First-principles data

Ga2AlBAs4 (space group R3m) was studied in r2SCAN+D4, where its atomic volume equals 20 Å^3/atom.

The point defect N_O (site 3 of 3) in Ba6O5F (space group C2/m) (1 in 15) was studied in DFT (PBEsol), where its DOS within ~0.4 eV of E_F equals 0.150 states/eV per atom.

Within HSE06 hybrid DFT, the (010) surface of scandium niobium oxide ScNbO4 (space group C2/c) (10.5 Å film) (remark: doubtful: the cells may differ in a second way, such as a distortion that only some of them made, so their differences needn't come from the stated change) is found to have an ionisation energy of 7.6 eV.

The (110) surface of V9Mo2 (space group C2/m) (7.9 Å film) was studied in r2SCAN meta-GGA, where its surface energy σ equals 3.0 J m-2.

Within DFT (PBEsol), Pd substituting for Si in A15 Nb3Si (space group Pm-3n) (1 in 8) is found to have a substitution energy E_sub of 1.0 eV.

Within DFT (PBEsol), the (10-10) surface of La3As2S (space group P-3m1) (11.1 Å film) is found to have an electron work function of 3.3 eV.

intermetallic Fe4Pt2Pd3 (space group C2/m) was studied in EAM (force field), where its atomic volume equals 13 Å^3/atom.

Within r2SCAN+SOC, intermetallic TaPdZn2 (110) (space group P4/mmm) (8.1 Å film) is found to have a surface energy σ of 1.9 J m-2.

In4Al4Se3S5 (space group Pm) was studied in DFT-LDA (remark: doubtful: it includes the strain energy of another functional's geometry), where its ΔH_f equals -0.8 eV/atom.

Within HSE06 hybrid DFT, the (100) surface of potassium sulfide K2S3 (space group Cmc21) (14.3 Å film) is found to have an E_vac − E_CBM of 2.8 eV.

The point defect Ge_Al (site 1 of 4) in intermetallic Mg3LaAl8 (space group P3m1) (4.17% Ge) was studied in SG4, where its DOS within ~0.4 eV of E_F equals 0.428 states/eV per atom.

Au substituting for Hf in Hf2Ge (space group I4/mcm) (1 in 16) was studied in HSE06 hybrid DFT, where its DOS within ~0.4 eV of E_F equals 0.413 states/eV per atom.

The point defect Te_S (site 1 of 4) in Li2CoGeS4 (space group Pc) (1 in 16) was studied in HSE06 hybrid DFT, where its theoretical largest E_g near the Fermi energy equals 2.599 eV, its theoretical HOMO-LUMO energy gap ΔE_HL equals 2.599 eV, its cell spin magnetic moment equals 12 μB and its max. atomic spin moment m_s equals 2.594 μB.

Within HISS, the (100) surface of V4Ru4Ni5 (space group I4/m) (9.2 Å film) is found to have an electron work function of 4.3 eV.

the magnesium vanadium iodide Mg2VI6 (space group C2/m) was studied in r2SCAN+D3(BJ), where its a equals 18.14 Å, its cell length b equals 4.129 Å, its c lattice constant equals 8.371 Å, its D_calc equals 4.708 g/cm³, its average nearest-neighbour interatomic distance equals 2.881 Å and its conventional unit cell angle β equals 104.4 deg.

Within r2SCAN+D3(BJ), the point defect Au_Mg in geikielite (MgTiO3) (space group R-3) (1 in 8) is found to have a cell spin magnetic moment of 1 μB and a max. atomic spin moment m_s of 0.496 μB.

In8TeSeS2 (space group Cm) was studied in MS-B86bl, where its DOS within ~0.4 eV of E_F equals 0.288 states/eV per atom.

Within r2SCAN meta-GGA, the point defect Fe_Ni (next to 6 Au and 6 Ni) in intermetallic Ni7Au2 (space group P-31m) (1 in 21) is found to have a substitution energy E_sub of -0.3 eV.

LaRhGe2 (space group Cmcm) was studied in vdW-DF2, where its DOS within ~0.2 eV of E_F equals 0.529 states/eV per atom.

As substituting for S (site 2 of 7) in Pb4Sn3S7 (space group Cm) (1 in 21) was studied in DFT (PBEsol), where its theoretical HOMO-LUMO energy gap ΔE_HL equals 0.000 eV.

intermetallic AgAl (space group Pm-3m) was studied in r2SCAN+rVV10, where its atomic volume equals 16 Å^3/atom. Experimentally, AgAl (R-3m) has a volume of 17.18 Å³/atom (diffraction).

The point defect I_Se in zirconium gallium selenide ZrGaSe (space group P4/nmm) (1 in 8) was studied in DFT-LDA, where its DOS within ~0.4 eV of E_F equals 0.466 states/eV per atom.

Within r2SCAN+rVV10, InAl2NAs2 (11-20) (space group P3m1) (5.8 Å film) is found to have a surface energy σ of 1.0 J m-2.

Within r2SCAN+D3(BJ), intermetallic Ba2Mg6In (100) (space group C2/m) (10.6 Å film) is found to have an electron work function of 2.7 eV.

Within HSE06 hybrid DFT, the (010) surface of PbSn5Se6 (space group C2/m) (12.7 Å film) is found to have an ionisation energy of 4.9 eV.

A (100) film of Hf4Ru3Ir (about 11 Å thick ({110} on the underlying cubic axes), with Fe for the outermost Ru) was studied in DFT (PBEsol), where its electron work function equals 4.3 eV.

Within DFT-LDA, a two-dimensional (2D) nanosheet of vanadium telluride V3Te2 (space group I4/mmm) (1 layer) is found to have an electron work function of 4.1 eV.

intermetallic Sc4Pt2AuAg (11-20) (space group R-3m) (7.0 Å film) was studied in HSE06 hybrid DFT (remark: doubtful: it includes the strain energy of another functional's geometry), where its surface energy σ equals 1.2 J m-2.

Within r2SCAN meta-GGA, the point defect Na_Sr in intermetallic SrCa7 (space group Fm-3m) (1 in 4) is found to have an a of 11.23 Å, an average bond length at the dopant site (12 nearest neighbors) of 3.918 Å and a volume change per atom of -1.316 %.

Within HSE06 hybrid DFT, the cobalt nickel germanide CoNiGe (space group P-62m) is found to have a DOS within ~0.2 eV of E_F of 0.323 states/eV per atom.

A sheet of Sb2AsS2 (space group C2/m) (3 layers) was studied in HISS+SOC (remark: doubtful: this k-mesh is coarse for a metal), where its ionisation energy equals 4.8 eV.

Within r2SCAN meta-GGA, the rhodium bismuth selenide RhBiSe (space group P213) is found to have an a of 6.340 Å, a D_calc of 10.19 g/cm³, an average nearest-neighbour interatomic distance of 2.608 Å and a min. internuclear distance of 2.564 Å. In experiments on it, a = 6.283 Å (pyrite type, 298 K, ordered) and the density is 10.47 g/cm³ (pyrite type, 298 K, ordered, X-ray density).